At the PET-OMAD-S (machine-learned potential) level, LaAgMoWO$_8$ [I$\bar{4}$, No. 82] shows a bulk modulus of 76 GPa. According to r²SCAN, Na$_2$AlGaS$_4$ [I$\bar{4}$2m, No. 121] (remark: without LO-TO splitting) has a highest zone-center phonon frequency of 464 cm⁻¹. At the MS0 level, lutetium niobate (LuNbO$_4$) [C2/m, No. 12] shows a volume of 14.8 Å³ per atom. According to HSE06, RhPt$_2$ [P$\bar{3}$m1, No. 164] (remark: doubtful: it includes the strain energy of another functional's geometry) has a formation energy of 0.01 eV per atom. According to HSE06, roquesite (copper indium sulfide) has a volume of 21.5 Å³ per atom. Experiment gives it a volume of 21.20 Å³/atom (diffraction). According to MS-PBEl, LaTaAs [P4/nmm, No. 129] (fixed LaZrAs cell) has a calculated band gap of 0.00 eV. At the r²SCAN level, Ca$_3$LaCd$_4$Si$_4$ [C2/m, No. 12] shows a mean distance from La to its 12 nearest neighbours of 3.320 Å and a mean distance from Ca to its 12 nearest neighbours of 3.302 Å. According to r²SCAN, BeZn$_2$Se$_3$ [Imm2, No. 44] (fixed BeZn$_2$S$_3$ cell) has a mean distance to the nearest neighbour of 2.191 Å and a mean distance from the Se site to its 4 nearest neighbours of 2.262 Å. According to SG4, Cd$_2$Zn$_4$S$_3$Te$_3$ [P3m1, No. 156] has a bulk modulus of 55 GPa. At the LAK level, Ti$_3$Mo$_3$Ge$_2$Si [P$\bar{6}$2m, No. 189] (-1% uniaxial deformation along [0001]) shows a density of states within about 0.2 eV of the Fermi level of 0.732 states/eV per atom, an energy relative to the unstrained cell of 1.135 meV/atom and a uniaxial stress, positive in tension of -2.172 GPa. According to HSEsol, Ta$_2$AuMg [P4/mmm, No. 123] has a calculated band gap of 0.00 eV. At the r²SCAN level, Mn$_3$Ru [Pm$\bar{3}$m, No. 221] (remark: doubtful: a missing or small moment may come from starting with too little spin, or none) shows a formation energy of 0.45 eV per atom. At the HISS level, Mg$_5$PdIn [P4/mmm, No. 123] shows a bulk modulus of 51 GPa. According to HSE06, MgLaPt$_2$Zn$_2$ [P$\bar{3}$m1, No. 164] has a bulk modulus of 97 GPa. At the PBEsol level, tin nitride (Sn$_3$N$_4$) [R$\bar{3}$m, No. 166] shows a volume of 13.0 Å³ per atom. At the PBEsol level, Y2PtP [Amm2] (on the lattice of Ca2PtP) shows a density of states within about 0.2 eV of the Fermi level of 0.542 states/eV per atom, a mean Fermi velocity of 3.352 10⁵ m/s, a Drude plasma energy (mean over directions) of 2.967 eV and a resistivity times mean free path, ρλ (mean over directions) of 21.80 10⁻¹⁶ Ω m².